According to HSE03, InAl₄BN₆ (No. 156) has a theoretical band-gap energy of 2.17 eV.

At the r2SCAN meta-GGA level, Na₂HgI₄ (No. 82) shows a formation energy per atom of -1.08 eV/atom.

According to DFT (PBEsol), ZrTiV₂O₈ (No. 21) (uniaxial ε_[100] = -1.5%, ε⊥ = 0) has a mean NN distance of 1.904 Å, a minimum distance from V to its nearest neighbors of 1.896 Å and a first-shell V bond distance (max.) of 1.928 Å.

According to MACE-MPA-0 (machine-learned potential), ScGaAl₂O₆ (No. 146) has a stiffness matrix element C44 of 95.60 GPa, a VRH Poisson's ratio of 0.276, a longitudinal sound speed in the polycrystalline material of 8.537 km s⁻¹, a S-wave velocity of the polycrystalline material of 4.752 km s⁻¹ and a θD from the mean sound velocity of 738.4 K.

At the HSE06@PBE level, Mg₂Pb₄S₅Se (No. 156) shows a theoretical band-gap energy of 1.88 eV.

According to DFT (PBEsol), CsCl-type CsAu (at p = 2 GPa) has a me* of 0.18 m0.

At the MACE-MPA-0 (machine-learned potential) level, Bi₅SbSe₄Te₅ (No. 8) shows a formation energy per atom of -0.31 eV/atom.

At the rSCAN level, RhCo (No. 166) shows a magnetic moment per atom of 1.39 μB per atom.

At the rSCAN level, a two-dimensional crystal of GeSb₂Te₄ (uniaxial ΔL/L0 = +0.5% along the in-plane direction orthogonal to a shortest lattice vector) (remark: doubtful) shows an E_vac − E_CBM of 4.26 eV.

According to DFT (PBE), In₄Ga₃P₂As₅ (No. 160) ((0001) in-plane biaxial strain of +2.4%, no out-of-plane cell relaxation) has a strain-induced change in total energy of 11.37 meV per atom and a half-trace of the in-plane stress tensor (compression negative) of 2.805 GPa.

At the RPBE level, Cd₂Co₃Ni₃C₂ (No. 115) shows a density of electronic states g(E) within roughly 0.2 eV on either side of the Fermi level of 0.801 states/eV per atom.

At the SevenNet-0+D3(BJ) (machine-learned potential) level, KLiBi₂O₆ (No. 146) shows a K0 of 85 GPa.

At the SevenNet-l3i5 (machine-learned potential) level, HfZrN2 (P4/mmm) (+2% biaxial strain in the (001) plane) shows a volume per atom of 12.3 Å³ per atom.

According to SCAN, ZrCu₂Hg (No. 225) has a volume per atom of 15.7 Å³ per atom.

According to DFT (PBEsol), GeSi₂N₄ (No. 11) (uniaxially strained by +1% along [010]) has a reciprocal of the direction-averaged inverse hole effective mass of 1.078 m0, a strain-induced change in total energy of 1.471 meV per atom and a σ (uniaxial, tension positive) of 4.368 GPa.

According to DFT (PBEsol), InGaSb₂ (No. 156) (uniaxially strained by -2.4% along [112̄0]) has a strain-induced change in total energy of 4.056 meV per atom and a σ (uniaxial, tension positive) of -1.661 GPa.

According to PET-OMat-S (machine-learned potential), PtNiRuSi₆ (No. 44) has a formation energy per atom of -0.40 eV/atom.

At the r2SCAN meta-GGA level, K₆TiMn₂F₁₈ (No. 164) shows a magnetic moment per atom of 0.22 μB per atom.

At the WC+SOC level, Hf6BSn2 (P-62m) (on the lattice of Ti6BSn2) shows a density of electronic states g(E) within roughly 0.2 eV on either side of the Fermi level of 0.565 states/eV per atom.

At the DFT-LDA level, h-BN (No. 194) shows a theoretical band-gap energy of 3.37 eV. Experimentally, it has a band gap of 5.8 eV (hexagonal, 298 K).

At the DFT (PBE) level, Co₃Pd₂Ni₃ (No. 6) shows a formation energy per atom of 0.08 eV/atom.

According to LDA+U, rutile VO₂ (FM state) has a magnetic moment per atom of 0.33 μB per atom.

At the WC level, In3SbP2 (I-4m2) (-1% biaxial strain in the (110) plane) shows a volume per atom of 28.5 Å³ per atom.

According to DFT (PBEsol), BaSr₂Ru₃O₉ (No. 123) has a density of electronic states g(E) within roughly 0.4 eV on either side of the Fermi level of 0.586 states/eV per atom, a spin polarization near EF of 0.06 % and a largest on-site spin moment of 1.243 μB.

According to DFT (PBE), KLiTa2O6 (R32) has a lattice parameter a of 5.541 Å, a lattice parameter c of 13.84 Å, a calculated density of 6.821 g/cm3 and a mean NN distance of 2.091 Å.

At the DFT-LDA level, trigonal Te (No. 152) (uniaxially strained by +2% along [11̄00]) shows a volume per atom of 31.6 Å³ per atom. When unstrained Te (P3121) is measured, the volume is 33.94 Å³/atom (diffraction).

At the GFN1-xTB (tight binding) level, Ga₃AlAs₃Sb (No. 156) (biaxially strained by +1.2% in the (101̄0) plane) shows a strain-induced change in total energy of 2.283 meV per atom and a half-trace of the in-plane stress tensor (compression negative) of 1.252 GPa.

At the r²SCAN+D3(BJ) level, Mo₂SSe₃ (No. 44) (biaxially strained by -1% in the (010) plane) shows a first-shell S bond distance (max.) of 2.409 Å.

According to GFN1-xTB (tight binding), zinc-blende InAs (F-43m) (-3% biaxial strain in the (001) plane, other dimensions held) (remark: without LO-TO splitting) has a highest optical phonon frequency at Γ of 258 cm^-1. Experimentally, unstrained InAs (F-43m) has a highest zone-centre phonon of 215 cm⁻¹ (polycrystal, far-infrared reflectivity).

At the DFT (PBE) level, Li₂Pd₃SO₈ (No. 166) shows a theoretical band-gap energy of 0.00 eV.

At the r2SCAN meta-GGA level, VWN₂ (No. 25) (at p = 10 GPa) shows a density of electronic states g(E) within roughly 0.2 eV on either side of the Fermi level of 0.458 states/eV per atom and an average Fermi velocity of 4.141 10⁵ m/s.

According to AM05, D022 NbAl₃ has a density of electronic states g(E) within roughly 0.2 eV on either side of the Fermi level of 0.134 states/eV per atom.